DFT results

We ran r²SCAN on BaSrPdAg [Amm2] (biaxially strained by -1% in the (001) plane) and found that its unit-cell parameter a is 4.725 Å, its unit cell dimension b is 4.395 Å, its lattice constant c is 11.94 Å, its density ρ is 5.884 g/cc, its average nearest-neighbour interatomic distance is 3.085 Å and its minimum distance from Sr to its nearest neighbors is 3.244 Å. We ran GGA-PBEsol on Ta2SiC [P63/mmc] (remark: without LO-TO splitting) and found that its highest phonon wavenumber at q = 0 (without LO–TO splitting) is 648 cm⁻¹. We ran GGA-PBEsol on Sc2H2O2SeS [Pm] (remark: doubtful) and found that its reciprocal of the direction-averaged inverse hole effective mass is 0.665 m₀. When NaTl2NbSe4 [I-42m] is calculated with GGA-PBEsol, the Debye temperature derived from elastic moduli is 113.4 K. When Ba2MgAs2 [Cmc21] is calculated with r²SCAN, the reciprocal of the direction-averaged inverse hole effective mass is 0.460 m₀. We ran r²SCAN on ZrNi2Al [P63/mmc] and found that its density of states N(E) averaged over approximately EF ± 0.2 eV is 0.668 states/eV per atom. We ran HSE06 on cubic Laves phase NbCr2 (biaxially strained by +1% in the (001) plane) and found that its cell volume per atom is 13.5 Å^3/atom. Measurements on unstrained NbCr2 (Fd-3m) find a volume of 14.13 Å³/atom (diffraction). We ran r²SCAN on LaAgBi2 [P4/nmm] (remark: without LO-TO splitting) and found that its highest phonon wavenumber at q = 0 (without LO–TO splitting) is 122 cm⁻¹. We ran GGA-PBEsol on VPd [P2/m] and found that its cell volume per atom is 13.6 Å^3/atom. We ran GGA-PBEsol on Na3MoO3F3 [R3] (-3% biaxial strain in the (0001) plane) and found that its low-frequency dielectric constant is 6.0. We ran HSE06 on Mg6Zr2NbPb3 [C2/m] and found that its cell volume per atom is 21.3 Å^3/atom. When BaSrTiTe4 [P21/m] is calculated with optB88-vdW, the cell volume per atom is 37.1 Å^3/atom. When La2Au [R-3m] (lattice parameters set to La2Rh values) is calculated with GGA-PBEsol (remark: doubtful: it relaxed to a cell whose proportions differ from the given one's by over 8%), the product of resistivity and electron mean free path in the ab plane is 14.37 10⁻¹⁶ Ω m² and the ρ0 × λ (∥ c) is 12.39 10⁻¹⁶ Ω m². We ran HSE06 on SrFeCoSi2 [I-4m2] (biaxially strained by +2.25% in the (001) plane) and found that its cell volume per atom is 17.2 Å^3/atom. When Ta3Pt4 [I4/mmm] is calculated with MACE-MPA-0 (machine-learned potential), the B0 is 236 GPa. When Sr5MgSe4S2 [C2/m] is calculated with PET-MAD-S 1.6 (machine-learned potential), the ΔEf is -2.24 eV atom⁻¹.